With r2SCAN, we obtain for AlB2-type TaB2 in P6/mmm a cell length a of 3.089 angstrom and a c of 3.309 angstrom. When it is measured, a = 3.067 Å (polycrystal, X-ray diffraction).
With PBEsol, we obtain for the (010) surface of Ba2CoN2 in C2/m (5.6 Å film) a magnetic moment of 0.3 μB/atom.
Calculations on the (100) facet of Ge1 Pt2 Sn1 in Pmmn, no. 59 (7.9 Å thick film) with LDA yield a work function of 4.9 eV.
Calculations on a neutral missing indium atom in C1 In2 O1 Y6 in Fm-3m, no. 225 (30-atom supercell) with r2SCAN yield an avg. 1NN radial relaxation around the defect (+ outward, − inward) of 0.024 angstrom and a largest host-atom relaxation distance of 0.037 angstrom.
Calculations on Hf1 N6 Zr5 in P-62m, no. 189 with PET-OMat-S (machine-learned potential) yield a polycrystalline shear modulus in the Voigt-Reuss-Hill approximation of 105.1 GPa, a Hill Young's modulus E_H of 269.9 GPa, a c11 of 332.2 GPa, a c12 of 164.2 GPa, a c13 of 108.5 GPa and a c33 of 458.7 GPa.
With r2SCAN, we obtain for Ge1 In1 Na1 in F-43m, no. 216 a cell length a of 6.601 angstrom.
With r2SCAN+SOC, we obtain for a substitutional aluminum impurity at the boron site in AlB2-type niobium diboride (2.78% Al doping) a density of states within about 0.4 eV of the Fermi energy of 0.331 states/eV per atom.
With PET-OMat-S (machine-learned potential), we obtain for a substitutional aluminum impurity at the germanium site in Ge1 Sn1 Sr2 Zn2 in P-6m2, no. 187 (substituted fraction x = 1/4) a substitution energy of 0.9 eV.
With PBEsol, we obtain for a neutral missing platinum atom in Ag7 Pt1 in Fm-3m, no. 225 (supercell of 32 atoms, under platinum-rich conditions) a formation energy of 1.5 eV.
With MACE-MPA-0+D3(BJ) (machine-learned potential), we obtain for Lu2 O1 S3 in Cm, no. 8 a bulk modulus of 70 GPa.
With HSE06, we obtain for the (100) surface of BaAu4As2 in C2/m (8.0 Å film) a work function of 4.5 eV.
With PET-OMAD-S (machine-learned potential), we obtain for Au4 In1 Sr1 Zn1 in I-4m2, no. 119 a softest optical mode frequency at q = 0 (negative if unstable) of 15.06 cm-1.
Calculations on Pb substituting for In (site 2 of 4) in RhIn5 in Pmma (1 in 20) with HSE06 yield a substitution energy of 0.1 eV.
With r2SCAN, we obtain for neutral antisite platinum on the magnesium sublattice in Ga3 Mg1 Pt4 Sr2 in P-4m2, no. 115 (40-atom cell, chemical potentials of the pure elements) a formation energy of 0.7 eV.
With BEEF-vdW, we obtain for Co1 Ge1 Mn2 in F-43m, no. 216 a density of states within about 0.4 eV of the Fermi energy of 1.233 states/eV per atom, a spin polarisation in the vicinity of the Fermi level of -32.29 % and a highest spin magnetic moment among all atomic sites of 2.914 Bohr magnetons.
Calculations on the (100) facet of Sr1 Te3 in P-42_1m, no. 113 (11.6 Å thick film) with HSE06 yield a calculated direct band gap of 1.505 eV.
Calculations on a neutral missing platinum atom (site 2 of 2) in Al4 Cu3 Pt2 in P2/m, no. 10 (36-atom cell, chemical potentials of the pure elements) with PBEsol yield a formation energy of 2.1 eV.
With r2SCAN, we obtain for the (010) surface of ZrTi4Ir in C2/m (6.7 Å film) a ⟨d_NN⟩ of 2.609 angstrom, a vertical distance between the film's topmost and bottommost nuclei of 4.740 angstrom and a smallest interatomic separation of 2.543 angstrom.
Calculations on a (10-10) film of Al1 Ga2 Zr6 (≈13-Å-thick layer with the outermost Ga substituted by Zn, indices in the ordered crystal's lattice basis) with PBEsol yield a ⟨d_NN⟩ of 2.787 angstrom, a vertical distance between the top and bottom atoms of 11.13 angstrom and a separation between a replacement atom and the closest atom in the rest of the thin film of 2.720 angstrom.
Calculations on neutral antisite scandium on the platinum sublattice (5-fold site) in La2 Pt3 Sc1 Si4 in P-4m2, no. 115 (30-atom supercell) with mBEEF yield a density of states within about 0.4 eV of the Fermi energy of 0.393 states/eV per atom.
With r2SCAN, we obtain for S substituting for N (site 1 of 4) in HfTi5N4O6 in Cm (1 in 12) a cell length a of 9.940 angstrom, a b lattice parameter of 3.921 angstrom, a c of 9.941 angstrom, an average nearest-neighbor distance at the 4-coordinate dopant site of 2.405 angstrom and a volume change per atom of 2.097 %.
With PBEsol, we obtain for the (100) facet of Al4 Cu3 Ir4 Mo1 in C2, no. 5 (4.1 Å thick film) a density of states within about 0.2 eV of the Fermi energy of 0.823 states/eV per atom.
Calculations on a neutral missing magnesium atom in Ba1 Mg1 Si1 in Pnma, no. 62 (24-atom cell, chemical potentials of the pure elements) with WC (remark: doubtful: it includes the strain energy of another functional's geometry) yield a formation energy of 1.8 eV.
With r2SCAN+D3(BJ)-ATM, we obtain for a substitutional bismuth impurity at the antimony site in Ga4 Ge1 Sb2 Se1 in I-42m, no. 121 (substituted fraction x = 1/10) a substitution energy of 0.6 eV.
With PET-OMat-S (machine-learned potential), we obtain for B19′ NiTi a V/N of 14 A^3/atom. Experimentally, NiTi (P21/m) has a volume of 13.68 Å³/atom (diffraction).
With BEEF-vdW, we obtain for Ga3 Pd2 Rh1 Sc3 in P-62m, no. 189 (remark: doubtful: it includes the strain energy of another functional's geometry) a ΔH_f of -0.8 eV per atom.
Calculations on Ba3 Sb3 Y1 in C2/c, no. 15 with HSE06 yield a calculated largest spacing between adjacent energy levels near the Fermi level of 0.749 eV and a calculated electronic gap between occupied and empty levels of 0.749 eV.
Calculations on N substituting for O in Ca6In2O in Fm-3m (1 in 4) with PBEsol yield a substitution energy of 3.1 eV.
Calculations on the (001) facet of Ru1 Se1 Te1 in P2_1/c, no. 14 (12.3 Å thick film) with PBEsol (remark: doubtful: this method may have relaxed the cell to another structure than the given one) yield an EA of 4.4 eV.
Calculations on a neutral Y-on-K antisite (site 2 of 2) in K2YBiS4 in P2/m (32-atom cell) with optB86b-vdW (remark: doubtful) yield a total spin magnetic moment of the cell of 0.008 Bohr magnetons and a highest spin magnetic moment among all atomic sites of 0.002 Bohr magnetons.
Calculations on NbVMnSe4 in P1 with PBEsol yield a cell length a of 6.792 angstrom, a b lattice parameter of 6.908 angstrom and a c of 7.057 angstrom.
With PBEsol, we obtain for Ca1 Ir3 Rh1 Sr1 in R3m, no. 160 a ΔH_f of -0.3 eV per atom.